Simulation summary

Within PBE0@PBE, a freestanding sheet of berndtite (SnS₂) (P-3m1, no. 164) (4-layer) is found to have a calculated smallest direct gap of 3.181 eV. Experiment gives bulk SnS2 (P-3m1) a smallest direct gap of 2.88 eV (optical measurement). the orthorhombic WP₂(010) surface (slab thickness = 5.6 Å) was studied in DFT-PBE (remark: doubtful: it includes the strain energy of another functional's geometry), where its surface energy equals 1.36 J/m2. A neutral Ge-on-Si antisite (site 4 of 4) in GeSi2 (P-1) (24-atom cell, Ge-rich) was studied in optB86b-vdW (remark: doubtful: it includes the strain energy of another functional's geometry), where its formation energy equals 0.07 eV. Within DFT-PBEsol, the (110) surface of zinc-blende GaN (F-43m) (9.7 Å film) is found to have an electron affinity of 4.22 eV. Experimentally, GaN (P63mc) has an electron affinity of 4.11 eV. Within DFT-PBEsol, Cd_Sc× in ScCdAlO₄ (R3m, no. 160) (28 atoms per supercell) is found to have a net spin moment of the cell of 1 μB and a largest spin moment on one atom of 0.120 μB. Within DFT-PBEsol, TiSiC₂ (P6₃mc, no. 186) (remark: doubtful) is found to have a mean electronic relative permittivity of 15.02. CsCl-type RuAl was studied in DFT-r2SCAN, where its lattice constant a equals 2.982 Å. When it is measured, a = 2.992 Å (quoted from Fleischer et al.). Within DFT-PBEsol, NaLiNb₂O₆ (R3m, no. 160) is found to have a volume of 12.3 Å³/atom. alpha-Fe was studied in EAM (force field), where its volume equals 11.8 Å³/atom. In the lab, it shows a volume of 11.70 Å³/atom (8 K, diffraction). A (11-20) slab of MgSiAs₂ (around 10 Å in thickness, indices relative to the ordered structure's axes, outermost As exchanged for Sb) was studied in DFT-PBEsol, where its electron affinity equals 4.33 eV. Within DFT-PBE, AlIn₂GaN₂As₂ (P2, no. 3) is found to have a volume of 19.1 Å³/atom. Ac₄O₄BrCl₃ (I4mm, no. 107) was studied in DFT-r2SCAN, where its electron effective mass equals 0.52 m_e. Within MACE-MPA-0 (machine-learned potential), V_Al× in LaBiAl₂O₆ (I-42m, no. 121) (40-atom cell, μi = μi(pure element)) is found to have a formation energy of 8.91 eV. Within DFT-PBEsol, AlInB₃N₅ (Cm, no. 8) is found to have an electron effective mass of 0.49 m_e. SrCaHf2O6 (I-42m) was studied in DFT-PBE, where its volume equals 13.5 Å³/atom. BaSrTiSnO₆ (I-4, no. 82) was studied in DFT-PBE, where its electron effective mass equals 0.52 m_e. hcp Ag (P63/mmc) was studied in DFT-r2SCAN (remark: doubtful), where its density of states within about 0.4 eV of the Fermi level equals 0.256 states/eV per atom. Within PBE+D3(BJ), Si substituting for As (site 2 of 4) in GaAl5As6 (Pmm2) (1 in 12) (remark: doubtful: it includes the strain energy of another functional's geometry) is found to have a substitution energy of 1.80 eV. Within MACE-MPA-0 (machine-learned potential), Al_Zn in Hg₃Zn₃Se₃Te₂S (P31m, no. 157) (1 out of 9) is found to have a substitution energy of -0.06 eV. A (111) film of Ni3Fe (about 8 Å thick, with Pt for the outermost Ni) was studied in revPBE, where its work function equals 5.11 eV. A (11-20) slab of SrPbCl₄ (around 8 Å thick, {110} surface in the parent cubic setting) was studied in DFT (LDA), where its calculated band gap equals 3.24 eV. A freestanding sheet of GaSe was studied in SCAN, where its ionization potential equals 6.09 eV. Within CHGNet 0.3.0 (machine-learned potential), the B1 ScN(001) surface (slab thickness = 6.8 Å) is found to have a surface energy of 0.74 J/m2. Within DFT-PBEsol, MgZnGeO₄ (Imma, no. 74) is found to have a volume of 10.2 Å³/atom. Within PET-OMat-S (machine-learned potential), V_Hf× (site 1 of 2) in Hf₂ZrTiSi₄ (Pm, no. 6) (32-atom cell, μi = μi(pure element)) is found to have a formation energy of 3.44 eV. Within DFT-PBE, the (100) surface of Ga5P4As (Imm2) (3.9 Å film) is found to have a calculated band gap of 1.86 eV. When bulk GaP0.8As0.2 (alloy, F-43m) is measured, the band gap is 2.06 eV (polycrystal, indirect, photovoltaic and luminescence). Within DFT (LDA), YScTa2O8 (C2) is found to have a lattice constant a of 6.785 Å, a lattice constant b of 10.58 Å, a lattice constant c of 4.957 Å, a density of 7.712 g/cm³, a mean distance to the nearest neighbour of 1.949 Å and a mean distance from Sc to its 8 nearest neighbours of 2.232 Å. Mg_Li in Li₃Ag (P6₃/mmc, no. 194) (1 out of 18) was studied in DFT-PBEsol, where its density of states within about 0.4 eV of the Fermi level equals 0.338 states/eV per atom. the Na₃BiO₄(100) surface (I-42m, no. 121) (slab thickness = 10.5 Å) was studied in MACE-MPA-0 (machine-learned potential), where its surface energy equals 0.63 J/m2. PtNiAl₂ (Pmn2₁, no. 31) was studied in SevenNet-l3i5 (machine-learned potential), where its bulk modulus equals 148 GPa. Within PET-OMat-S+D3(BJ) (machine-learned potential), InGaS3 (R3c) is found to have a volume of 20.1 Å³/atom. A (110) slab of PtFe (approximately 8 Å thick, with Ru on the outermost Fe sites) was studied in DFT (LDA), where its density of states within about 0.2 eV of the Fermi level equals 1.519 states/eV per atom, its spin polarisation near the Fermi level equals 17.45 % and its largest spin moment on one atom equals 2.677 μB.